{"compound": "ZrSeI", "space_group": "Pmmn", "method": "r²SCAN+rVV10", "average volume of zirconium atoms by Bader partitioning [Å³]": 14.5, "average volume of selenium atoms by Bader partitioning [Å³]": 29.9, "average volume of iodine atoms by Bader partitioning [Å³]": 42.5}
{"compound": "Zr-Ir-Ga compound Zr2IrGa3", "space_group": "Cm", "method": "r2SCAN", "d_NN(Ir–Ga) [Å]": 2.47, "d_NN(Ga–Ga) [Å]": 2.53, "d_NN(Zr–Ir) [Å]": 2.83, "d_NN(Zr–Ga) [Å]": 2.87}
{"compound": "ScZnGaGe", "space_group": "Pmmm", "method": "r2SCAN", "d_NN(Sc–Ge) [Å]": 2.81, "d_NN(Zn–Ga) [Å]": 2.81}
{"compound": "strontium metaniobate (SrNb2O6)", "space_group": "C2/m", "method": "HSE06", "computed band gap E_g [eV]": 5.21, "lab value": "SrNb2O6 (P21/c): band gap = 4.18 eV (powder, UV-vis diffuse reflectance absorption edge)"}
{"compound": "iron palladium telluride FePd5Te", "space_group": "P4/mmm", "method": "r2SCAN", "elastic shear modulus [GPa]": 49.4, "Young's modulus E [GPa]": 133, "Poisson's ratio": 0.35, "crystal density [g/cm3]": 10.2, "B [GPa]": 145, "universal elastic anisotropy (A_U)": 0.67}
{"compound": "Ba-Pd-Au compound Ba8Pd3Au", "space_group": "R-3m", "method": "r²SCAN+rVV10", "elastic shear modulus [GPa]": 6.4, "Young's modulus E [GPa]": 16.7, "Poisson's ratio": 0.30, "crystal density [g/cm3]": 4.98, "B [GPa]": 12.7, "universal elastic anisotropy (A_U)": 0.70}
{"compound": "Ta2IrSe6", "space_group": "C2/m", "method": "r²SCAN+rVV10", "C11 [GPa]": 45.3, "C12 [GPa]": 21.4, "C13 [GPa]": 40.6, "C22 [GPa]": 144, "C23 [GPa]": 23.8, "C33 [GPa]": 69.5}
{"compound": "Pb7SeBr12", "space_group": "R-3", "method": "r²SCAN+rVV10", "d_NN(Pb–Br) [Å]": 3.00, "d_NN(Pb–Se) [Å]": 3.09}
{"compound": "barium thulium cobalt oxide BaTmCo4O7", "space_group": "P1", "method": "r²SCAN+U", "remark": "4f levels left out", "energy above the convex hull [meV per atom]": 3, "crystal density [g/cm3]": 6.23, "total magnetic moment μ_tot excluding 4f electrons [μB per formula unit]": 0.00}
{"compound": "Y4GeTe3", "space_group": "I4/mmm", "method": "r²SCAN+rVV10", "worst-axis resistivity scaling figure of merit ρ_0 × λ [×10⁻¹⁶ Ω m²]": 30.5}
{"compound": "calcium indium antimonide CaIn2Sb2", "space_group": "R-3m", "method": "r²SCAN+rVV10", "K_0 [GPa]": 44}
{"compound": "Zr-Pd-Zn compound Zr4PdZn3", "space_group": "P4/mmm", "method": "r2SCAN", "C11 [GPa]": 148, "C12 [GPa]": 107, "C13 [GPa]": 106, "C33 [GPa]": 150, "C44 [GPa]": 57.5, "C66 [GPa]": 63.2}